DFT results

When Cr₄CaBa₃O₁₂ (P1) is calculated with PBE+U, the volume is 12.3 Å³ per atom.
When InAlO3 (R-3c) is calculated with PBE, the volume is 10.3 Å³ per atom.
When SnZrSe₄ (P3̄m1) (+1% biaxial strain in the (0001) plane) is calculated with r2SCAN+D3(BJ), the volume is 26.3 Å³ per atom.
When a sheet of TaSnSe2S2 is calculated with PBE (remark: doubtful: it includes the strain energy of another functional's geometry), the formation energy is -0.61 eV per atom.
When InP₃O₉ (Cc) (-0.8% biaxial strain in the (001) plane) is calculated with PBE, the lattice constant a is 13.70 Å, the lattice constant b is 6.640 Å, the lattice constant c is 9.872 Å, the density is 3.261 g/cm³, the mean distance to the nearest neighbour is 1.571 Å and the shortest distance from P to its first shell of neighbours is 1.492 Å. As measured, unstrained InP3O9 (monoclinic, Cc) has a density of 3.44 g/cm³ (calculated from lattice parameters).
We ran GW (G0W0@PBE) on rhombohedral NbKO₃ (R3m) (-0.5% uniaxial strain along [11-20]) and found that its computed smallest direct gap is 4.696 eV.
When Si (P63/mmc) is calculated with PBE (remark: without LO-TO splitting), the highest zone-center phonon is 250 cm⁻¹. As measured, Si (diamond, Fd-3m) has a highest zone-centre phonon of 520.2 cm⁻¹ (single crystal, 298 K, Raman scattering).
We ran PBE on wurtzite AlAs (+3% biaxial strain in the (0001) plane, other dimensions held) (remark: doubtful) and found that its mean electronic relative permittivity is 9.934 and its long-wavelength refractive index (mean over directions) is 3.152. Experiment gives unstrained AlAs (zinc-blende, F-43m) an electronic permittivity of 8.2. Experiment gives unstrained AlAs (zincblende, F-43m) a refractive index of 3.178 (at 573 nm).
When InGaAlP3 (P3m1) is calculated with LDA, the computed band gap is 1.00 eV.
We ran PBEsol on NiCoIr₁₀Mg₄B₄ (P4/m) (-3.6% biaxial strain in the (001) plane, other dimensions held) and found that its density of states within about 0.4 eV of the Fermi level is 0.564 states/eV per atom, its spin polarisation near the Fermi level is -9.93 %, its largest spin moment on one atom is 1.525 μB, its energy relative to the unstrained cell is 63.26 meV/atom and its mean in-plane stress, positive in tension is -24.63 GPa.
We ran r2SCAN on SnInAgCu (P3m1) (+1% biaxial strain in the (10-10) plane) and found that its density of states within about 0.2 eV of the Fermi level is 0.365 states/eV per atom and its mean Fermi velocity is 9.846 10⁵ m/s.
When GaCa₄LiAs₄ (Cm) (+2.4% uniaxial strain along [001]) is calculated with PBE, the lowest optical phonon at the zone centre (negative if imaginary) is 77.29 cm⁻¹.
When α-cristobalite SiO₂ (P4₁2₁2) is calculated with non-SCC DFTB (tight binding), the lowest optical phonon at the zone centre (negative if imaginary) is 35.73 cm⁻¹.
We ran r2SCAN on NiCoFe₂ (P4/mmm) (+1% biaxial strain in the (001) plane) and found that its magnetic moment is 2.20 μB per atom.
When LiMgPO4 (Pnma) is calculated with PBEsol, the formation energy is -2.66 eV per atom.
We ran r2SCAN+rVV10 on mitrofanovite Pt₃Te₄ (+2% biaxial strain in the (0001) plane) and found that its density of states within about 0.2 eV of the Fermi level is 0.318 states/eV per atom, its energy relative to the unstrained cell is 10.46 meV/atom and its mean in-plane stress, positive in tension is 3.544 GPa.
We ran PBEsol on NiB (Pnma) and found that its volume is 7.9 Å³ per atom. When NiB (Cmcm) is measured, the volume is 8.02 Å³/atom (diffraction).
We ran PET-OMat-S (machine-learned potential) on Ni and found that its bulk modulus is 207 GPa. Experiment gives it a bulk modulus of 177 GPa (fcc).
We ran PBE on Zn₃Cd₂S₃Se₂ (R3m) and found that its electron effective mass is 0.11 electron masses.
When Pd₃PtGe₄ (Pm) is calculated with rSCAN, the density of states within about 0.2 eV of the Fermi level is 0.274 states/eV per atom.
When ScGeSbTe₄ (R3m) (+2% biaxial strain in the (0001) plane) is calculated with r2SCAN+rVV10, the volume is 30.7 Å³ per atom.
We ran rev-vdW-DF2 on Mo₃WO₈ (P6̄m2) and found that its hole mass (harmonic mean over directions) is 0.564 m_e.
When AlScB₂N₄ (Pm) (-1% uniaxial strain along [001]) is calculated with PBEsol, the longest distance from B to its first shell of neighbours is 1.726 Å and the mean transverse strain is 0.347 %.
When Cd5S4Se (R3m) is calculated with vdW-DF-C09, the volume is 25.7 Å³ per atom.